Computed values

LaMn4Co3O12 (Im-3) by PBE+U → max. atomic spin moment m_s 3.760 Bohr magnetons
KNa2Fe2F7 (I4/mmm) by PBE+U → max. atomic spin moment m_s 3.760 Bohr magnetons
cubic CuCr2O4 by r2SCAN meta-GGA → max. atomic spin moment m_s 2.810 Bohr magnetons [experimental value: CuCr2O4 (Fddd): ordered moment = 2.61 μB (for Cr, 2 K, neutron powder diffraction)]
GdNi4Sn2 (P42/mnm) by PBE+U → max. atomic spin moment m_s 6.950 Bohr magnetons
La2NiO4 (Fmmm), shear strain of +4.5% between the [110] and [001] directions by DFT (PBE) → max. atomic spin moment m_s 1.260 Bohr magnetons, strain-induced change in total energy 5.431 meV atom⁻¹, shear stress τ 2.851 GPa [experimental value: unstrained La2NiO4 (P42/ncm): ordered moment = 1.7 μB (for Ni, roughly)]
Ca3ZnCrO6 (R-3c) by PBE+U → max. atomic spin moment m_s 1.990 Bohr magnetons
CuF2 (Pbca) by rVV10 → max. atomic spin moment m_s 0.641 Bohr magnetons [experimental value: CuF2 (monoclinic distorted rutile, P21/c): ordered moment = 0.75 μB (for Cu, neutron powder diffraction)]
Rh4V4Si6Ge (I4/mmm) by DFT (PBE) → max. atomic spin moment m_s 0.000 Bohr magnetons